formula & space group & method & remark & result & lab value \\
\hline
rock-salt CrN & Fm-3m & r2SCAN+rVV10 & not the ground state; doubtful & bulk modulus 258 GPa & bulk modulus = 257 GPa (powder, 300 K, synchrotron X-ray diffraction in a large-volume press) \\
NSc & P6$_{3}$/mmc, hexagonal & DFT (PBEsol) & - & calculated band gap 0.3 eV & NSc (Fm-3m): band gap = 0.9 eV \\